compound  symmetry  system  method  remark  result  experiment
Al₂LaO₆Y  R32, no. 155  neutral Y vacancy defect (Vac_Y), 40-atom host supercell  DFT (PBE)  -  average outward breathing displacement of the defect's nearest neighbours 0.235 angstrom; greatest distance moved by any host atom 0.235 angstrom  -
Br₄Cs₂Pd  P4/mmm, no. 123  Te atom occupying a Br lattice site (Te_Br), 1/16 substitution  MACE-MPA-0 (machine-learned potential)  -  substitution energy E_sub 1.96 eV  -
β-Co  -  neutral N interstitial defect (Nᵢ), 27-atom host supercell  DFT (PBEsol)  -  greatest distance moved by any host atom 0.085 angstrom  -
C₂PtRb₂  P3̄m1, no. 164  (112̄0) facet, slab thickness = 11.0 Å  DFT (r2SCAN)  -  ⟨d_NN⟩ 2.088 angstrom; film thickness measured between the outermost atomic centers 8.248 angstrom; shortest interatomic distance 1.269 angstrom  -
Cu₂S₃Sn  Cc, no. 9  (010) facet, slab thickness = 17.1 Å  DFT (PBEsol)  -  surface formation energy 0.50 J/m^2  -
TaWC  P3m1  neutral Ta vacancy, 27-atom cell, from the pure elements  DFT (PBE)  doubtful: it includes the strain energy of another functional's geometry  ΔE_f 4.12 eV  -
Ge₂Na₆Zn  C2/m, no. 12  -  r2SCAN+D3(BJ)  -  DOS near E_F (about ±0.2 eV) 0.043 states/eV per atom  -
O₆SiTi₂  C2, no. 5  -  revPBE  doubtful: it includes the strain energy of another functional's geometry  E_form -2.86 eV/atom  -
ilmenite-type ZnTiO3  R-3  (0001) surface, 13.8 Å film  DFT (PBEsol)  -  electron affinity 3.37 eV  -
Nb₂O₁₀TaV  Cm, no. 8  -  DFT (r2SCAN)  doubtful  conduction-band effective mass 0.64 m0  -
As₂STe₂  Cm, no. 8  -  DFT (PBEsol)  -  unit cell dimension a 13.65 angstrom; b lattice parameter 3.871 angstrom; c-axis length 9.738 angstrom; mass density 5.663 g/cm³; ⟨d_NN⟩ 2.547 angstrom; interaxial angle β in the conventional cell 95.01 °  -
B₂NP  R3m, no. 160  (112̄0) facet, slab thickness = 8.7 Å  DFT (PBE)  -  valence band maximum below the vacuum level 4.62 eV  -
HfS₄Ti  P2/m, no. 10  sheet, layer count 2  HSEsol  doubtful: the step to a band edge, which was taken from another method's bands, may not hold here  calculated E_g 0.99 eV  -
AsBInP  Pmn2₁, no. 31  (100) facet, slab thickness = 3.7 Å  DFT (PBEsol)  -  valence band maximum below the vacuum level 5.46 eV  -
Al₃As₅Ga₃Sb  P3m1, no. 156  neutral As vacancy defect (Vac_As) (site 2 of 5), 48-atom host supercell  DFT (PBEsol)  doubtful  total spin magnetic moment of the cell 0.333 μ_B; largest local magnetic moment (spin contribution) 0.022 μ_B  -
AgCoSb₂Y₂  R3m, no. 160  Au atom occupying an Ag lattice site (Au_Ag), 1/4 substitution  DFT (PBEsol)  -  unit cell dimension a 4.552 angstrom; c-axis length 22.32 angstrom; average distance from the dopant site to its 8 nearest neighbors 2.867 angstrom; atomic volume change ΔΩ/Ω_0 0.072 %  -
MnP-type CrP  -  -  MACE-MPA-0 (machine-learned potential)  -  volume per atom 12.2 Å3/atom  volume 12.47 Å³/atom (diffraction)
B2 CoGa  Pm3̄m, no. 221  -  DFT (PBE)  -  unit cell dimension a 2.891 angstrom  a = 2.86 Å (B2)
GaAlNP  R3m  (11-20) surface, 5.1 Å film  DFT (PBEsol)  -  DOS near E_F (about ±0.2 eV) 0.340 states/eV per atom  -
Al₂Co₃Fe  P3̄m1, no. 164  -  DFT (PBEsol)  -  net magnetization 0.84 μB per atom  -
O₃SnZn  C2/m, no. 12  N atom occupying an O lattice site (N_O) (next to 2 Sn and 1 Zn), N doping level: 8.33%  DFT (PBEsol)  -  unit cell dimension a 12.88 angstrom; b lattice parameter 3.248 angstrom; c-axis length 6.092 angstrom; average distance from the dopant site to its 3 nearest neighbors 2.041 angstrom; atomic volume change ΔΩ/Ω_0 0.938 %  -
antipolar orthorhombic HfO₂  -  (001) facet, slab thickness = 10.1 Å  DFT (PBEsol)  -  calculated minimum vertical band gap 3.470 eV  bulk HfO2 (monoclinic, P21/c): smallest direct gap 5.61 eV (powder, 300 K, diffuse reflectance)
Ni₄TbY  F4̄3m, no. 216  Ag atom occupying a Ni lattice site (Ag_Ni), Ag doping level: 25%  DFT (PBEsol)  -  unit cell dimension a 7.279 angstrom; average distance from the dopant site to its 6 nearest neighbors 2.575 angstrom; atomic volume change ΔΩ/Ω_0 10.06 %  -
Cl₈K₄MnNa₂  I4/mmm, no. 139  -  DFT (PBEsol)  -  mass density 2.078 g/cm³; ⟨d_NN⟩ 2.784 angstrom; unit cell dimension a 8.493 angstrom; c-axis length 11.99 angstrom; mean interatomic distance between sodium and its 6 nearest neighbouring atoms 3.022 angstrom; mean interatomic distance between potassium and its 6 nearest neighbouring atoms 3.025 angstrom  -